DFT results

Task: estimate the DFT-r2SCAN result for Ca3 Cu1 Rh1 (P2_1/m) ((100) in-plane biaxial strain of +1.6%).
Answer: cell parameter a 7.685 angstrom, unit cell dimension b 4.325 angstrom, c-axis lattice parameter 8.278 angstrom, crystal density 3.798 g/cm^3, nearest-neighbor distance averaged over all atoms 2.836 angstrom and shortest bond length from Cu to its first coordination sphere 2.348 angstrom

Task: estimate the DFT-r2SCAN result for Sc3TiPd4 (I4/mmm).
Answer: cell parameter a 4.629 angstrom, c-axis lattice parameter 13.02 angstrom, crystal density 7.245 g/cm^3, nearest-neighbor distance averaged over all atoms 2.801 angstrom, shortest bond length from Pd to its first coordination sphere 2.782 angstrom and maximum distance from Pd to its first-shell neighbors 3.421 angstrom

Task: estimate the DFT-PBEsol result for Zr4CrAlN2 (P-6m2) (remark: doubtful).
Answer: cell parameter a 3.181 angstrom, c-axis lattice parameter 14.03 angstrom, crystal density 6.373 g/cm^3 and nearest-neighbor distance averaged over all atoms 2.403 angstrom

Q: What does DFT-r2SCAN give for wurtz-stannite Cu2ZnSiS4 (+1.5% uniaxial strain parallel to [010])?
A: The cell parameter a is 7.263 angstrom, the unit cell dimension b is 6.506 angstrom, the c-axis lattice parameter is 6.098 angstrom, the crystal density is 4.020 g/cm^3, the nearest-neighbor distance averaged over all atoms is 2.202 angstrom and the shortest bond length from Si to its first coordination sphere is 2.142 angstrom.
In experiments on Cu2ZnSiS4 (Pmn21), a = 7.437, b = 6.4, c = 6.139 Å (single crystal, 296 K, single-crystal X-ray diffraction, on the paper's own axes). In experiments on unstrained Cu2ZnSiS4 (orthorhombic, Pmn21), the density is 3.94 g/cm³.

Q: What does DFT-r2SCAN give for In4PAsSb2 (I-42m)?
A: The cell parameter a is 6.287 angstrom, the c-axis lattice parameter is 25.06 angstrom, the crystal density is 5.422 g/cm^3 and the nearest-neighbor distance averaged over all atoms is 2.682 angstrom.

Task: estimate the DFT-r2SCAN result for Bi1 Ge1 Se2 Y4 (Imma) ((001) in-plane biaxial strain of -2%).
Answer: cell parameter a 8.241 angstrom, unit cell dimension b 8.273 angstrom, c-axis lattice parameter 12.01 angstrom, crystal density 6.453 g/cm^3, nearest-neighbor distance averaged over all atoms 2.893 angstrom and shortest bond length from Y to its first coordination sphere 2.862 angstrom

Q: What does DFT-r2SCAN give for Ca3Zn3Cd (Imm2)?
A: The cell parameter a is 3.971 angstrom, the unit cell dimension b is 4.489 angstrom, the c-axis lattice parameter is 19.89 angstrom, the crystal density is 4.016 g/cm^3 and the nearest-neighbor distance averaged over all atoms is 2.861 angstrom.

Task: estimate the HSE06+D3 result for I6 Na1 Ta1 (C2/m) ((010) in-plane biaxial strain of +1%).
Answer: cell parameter a 7.659 angstrom, unit cell dimension b 12.39 angstrom, c-axis lattice parameter 7.403 angstrom, crystal density 4.843 g/cm^3, nearest-neighbor distance averaged over all atoms 2.790 angstrom and shortest bond length from Na to its first coordination sphere 3.137 angstrom

Task: estimate the DFT-r2SCAN result for CdHgOTe (P-4) (+0.75% biaxial strain in the (001) plane).
Answer: cell parameter a 5.885 angstrom, c-axis lattice parameter 11.39 angstrom, crystal density 7.688 g/cm^3, nearest-neighbor distance averaged over all atoms 2.393 angstrom, shortest bond length from Cd to its first coordination sphere 2.204 angstrom and maximum distance from Cd to its first-shell neighbors 2.231 angstrom

Q: What does DFT-r2SCAN give for As2 Cu4 Sc1 (P4_2/mnm)?
A: The cell parameter a is 7.270 angstrom, the c-axis lattice parameter is 3.850 angstrom, the crystal density is 7.328 g/cm^3 and the nearest-neighbor distance averaged over all atoms is 2.451 angstrom.

Task: estimate the DFT-r2SCAN result for Ag5 Pt3 (R-3m).
Answer: cell parameter a 5.650 angstrom, c-axis lattice parameter 14.18 angstrom, crystal density 14.29 g/cm^3, nearest-neighbor distance averaged over all atoms 2.825 angstrom and minimum nearest-neighbour distance for Pt 2.825 angstrom

Q: What does DFT-PBEsol give for inverse Heusler Mn2CoGe (F-43m) (remark: doubtful)?
A: The cell parameter a is 5.648 angstrom, the crystal density is 8.900 g/cm^3, the nearest-neighbor distance averaged over all atoms is 2.446 angstrom, the shortest bond length from Co to its first coordination sphere is 2.446 angstrom and the maximum distance from Co to its first-shell neighbors is 2.446 angstrom.
In experiments on it, a = 5.8 Å (polycrystal, powder XRD).